PbS$_2$Sn (P2$_1$/m, no. 11) by r²SCAN+rVV10 (remark: the crystal is unstable) → energy to give off solid S 0.99 eV per S atom
NiP2O6 (P-31m) by r²SCAN+U → density 4.70 g/cm³
Li2MgNi4O8 (C2/m) by DFT (r2SCAN) → formation energy -1.53 eV per atom
A15 PdV$_3$ (Pm$\bar{3}$n, no. 223) by DFT (PBE) → formation energy -0.14 eV per atom
BiF$_6$KNa$_2$ (R3, no. 146) by an optimally tuned hybrid (PBE-based, with a spin-orbit correction) → calculated excess of the least direct gap over the band gap, by the optimally tuned hybrid 0.04 eV
BeLi$_3$Mn$_2$P$_3$ (Cm, no. 8) by r²SCAN+rVV10 → density 2.74 g/cm³, energy above competing phases 54 meV/atom, cohesive energy 3.60 eV/atom
La4GdS4Cl (C2/m) by DFT (r2SCAN) → volume 24.7 Å³ per atom
WC-type NTa by DFT (r2SCAN) → volume 10.8 Å³ per atom [experimental value: volume = 10.78 Å³/atom (diffraction)]
cubic perovskite CsF$_3$Pb by hybrid DFT (HSE06) → calculated band gap 3.81 eV
CrPS$_3$ (C2/m, no. 12) by r²SCAN+rVV10 → net magnetic moment 0.00 μB per atom
Fr2TlScCl6 (Fm-3m) by HSEsol → calculated band gap 4.61 eV
CoNiSi$_2$W$_2$ (C2/m, no. 12) by DFT (r2SCAN) → shear modulus 169 GPa, Young's modulus 424 GPa
Al$_2$BeGeO$_6$ (P2$_1$, no. 4) by DFT (r2SCAN) → density 4.50 g/cm³, cohesive energy 5.98 eV/atom
Ra2LaReO6 (Fm-3m) by hybrid DFT (HSE06) → volume 16.3 Å³ per atom
AuCs$_2$CuSe$_6$ (C2, no. 5) by r²SCAN+rVV10 → formation energy -0.55 eV per atom
Ba$_2$Ge$_2$O$_7$Pd (C2/c, no. 15) by DFT (r2SCAN) → net magnetic moment 0.00 μB per atom
Ni4BeB (P4/nbm) by DFT (r2SCAN) → volume 8.8 Å³ per atom
Na4Pd7As6 (Im-3m) by DFT (r2SCAN) → net magnetic moment 0.00 μB per atom
half-Heusler BiRhZr by hybrid DFT (HSE06) → calculated band gap 1.35 eV
Ag3I2Br (Pmmm) by hybrid DFT (HSE06) → calculated band gap 1.64 eV
AuInY (P$\bar{6}$2m, no. 189) by DFT (r2SCAN) → density 9.74 g/cm³, energy above competing phases -75 meV/atom, cohesive energy 4.18 eV/atom, states at Fermi level 0.34 per eV per atom
C$_4$MgNa$_2$ (P$\bar{4}$m2, no. 115) by DFT (r2SCAN) → volume 20.8 Å³ per atom
B$_2$Ir$_{15}$Ta$_3$ (Cm, no. 8) by DFT (PBE) → formation energy -0.41 eV per atom
Li2MgHfO4 (I-4m2) by DFT (PBE) → volume 10.1 Å³ per atom